Computed values

At the r2SCAN level, a (10-10)-oriented surface of wurtzite H4NF (3.8 Å thick layer) shows a VBM depth below vacuum of 6.97 eV.

According to PBEsol, a (100)-oriented surface of orthorhombic Na3LiAgCl3Br2 (No. 44) (6.0 Å thick layer) has a VBM depth below vacuum of 4.93 eV.

According to r2SCAN+rVV10, a (001)-oriented surface of tetragonal barium tin oxide Ba2SnO4 (No. 139) (20.2 Å thick layer) has a VBM depth below vacuum of 3.89 eV.

According to LDA, a (100)-oriented surface of orthorhombic In3PAsSb (No. 44) (8.6 Å thick layer) has a VBM depth below vacuum of 4.85 eV.

According to LDA, a (001)-oriented surface of β-TaNO (No. 14) (7.6 Å thick layer) has a VBM depth below vacuum of 7.19 eV.

In experiments on GeS (orthorhombic layered, Pnma), the ionisation energy is 5.74 eV (XPS). At the vdW-DF-C09 level, a sheet of orthorhombic GeS (Pnma) (2 layers) shows a VBM depth below vacuum of 4.87 eV.

At the HSEsol level, a (010)-oriented surface of marcasite-type RuSb2 (6.7 Å thick layer) (remark: doubtful: the step to a band edge, which was taken from another method's bands, may not hold here) shows a VBM depth below vacuum of 5.21 eV.

At the r2SCAN level, a sheet of VMo2ReS8 shows a VBM depth below vacuum of 5.93 eV.

According to PBEsol+D3(BJ), a sheet of In2SeS (P63mc) (2 layers) (remark: doubtful) has a VBM depth below vacuum of 6.06 eV.

At the revPBE+D3(BJ) level, a (11-20)-oriented surface of hexagonal lithium copper sulfide LiCuS (No. 194) (5.8 Å thick layer) shows a VBM depth below vacuum of 5.14 eV.

At the PBE level, an atomically thin sheet of Sn3TeSe5 (remark: doubtful) shows a VBM depth below vacuum of 5.91 eV.

At the PBE+D3(BJ) level, a sheet of AlCl3 (C2/m) (1 layer) shows a VBM depth below vacuum of 7.90 eV.

Experimentally, the (110) surface of AlSb (F-43m) has an ionisation energy of 5.15 eV (single crystal, (110) face, photoelectric threshold). According to HSE06, a (110)-oriented surface of aluminum antimonide AlSb (8.7 Å thick layer) has a VBM depth below vacuum of 5.31 eV.

According to LDA, a (010)-oriented surface of orthorhombic aluminum niobium oxide AlNbO4 (No. 65) (9.7 Å thick layer) has a VBM depth below vacuum of 7.36 eV.

At the PBE level, a (100)-oriented surface of tetragonal Na4MgTe2Cl2 (No. 139) (8.8 Å thick layer) shows a VBM depth below vacuum of 4.31 eV.

According to PBE, a (010)-oriented surface of orthorhombic ordered Sn0.5Si0.5O2 (No. 65) (13.0 Å thick layer) has a VBM depth below vacuum of 7.26 eV.